Li4Sm3Ge4 (Immm): calculated and measured properties

Volume
- calculated, DFT (PBE): 19.77 Å³/atom
- calculated, r2SCAN meta-GGA: 19.58 Å³/atom
- lab: 19.51 Å³/atom (200 K, diffraction)